crystal & space group & case & theory & maximum local spin moment [μB] & measured \\
\hline
FeScO3 & No. 155 & lattice fixed to that of FeAlO3 & DFT-r2SCAN & 3.806 & unstrained FeScO3 (R3c): ordered moment 3.71 μB (for Fe, 5 K, neutron powder diffraction) \\
Rb2LiNiF6 & No. 225 & - & PBE+U & 2.320 & - \\